Crystal, Space group, Case, Method, Result, experiment
Bi2GeTe4, R-3m, "temperature: 600, bands: hse06, carriers: holes, doping: 19", r2SCAN's bands fitted to HSE06's (with spin-orbit coupling), HSE06+SOC band gap of the bands used 0.07 eV, -
ordered ZnSn0.5Si0.5N2, Pc, -, r2SCAN, volume 11.8 Å3/atom, -
CuAlTe2, I-42d, temperature: 300, "Boltzmann equation in PET-MAD, on a structure that the potential relaxed and DFT didn't", "κC/(κP + κC) at 300 K (phonon BTE, ML potential) 1.15 %; 4-phonon scattering normalised by total scattering for heat-transporting modes at 300 K (phonon Boltzmann equation, MLFF) 18.5 %; MLIP-BTE mean free path Λ50 at 50% thermal conductivity accumulation at 300 K 202.2 nm; κ_lat (a axis, 300 K, MLIP-BTE) 10.70 W m-1 K-1; MLIP-based phonon thermal conductivity in the b direction at 300 K from Boltzmann transport theory 10.70 W m-1 K-1; κph ∥ c (300 K, BTE, ML potential) 10.76 W m-1 K-1", "thermal conductivity = 0.032 W/(cm K) (chalcopyrite), thermal conductivity = 5.6 W/(m K) (300 K, less the electrons' part)"
Mo2AlSi3, P3112, (11-20) surface, r2SCAN, E_surf 2.26 J m⁻², -
ordered Mg0.875Cd0.125O, R-3m, temperature: 300, r2SCAN, "κph ∥ c (300 K, BTE, r2SCAN) 8.59 W m-1 K-1", -
Cu13Al2SnS16, Cm, -, r2SCAN, theoretical energy gap 0.00 eV, -
SbAsTe2Se, P3m1, -, r2SCAN+rVV10, theoretical energy gap 0.58 eV, -
LiNb3O5F6, C2/c, -, r2SCANh, theoretical direct gap Eg^dir 4.71 eV; theoretical Eg^SOC 4.53 eV; ρ 3.88 g/cm³; energy relative to competing phases 48 meV/atom, -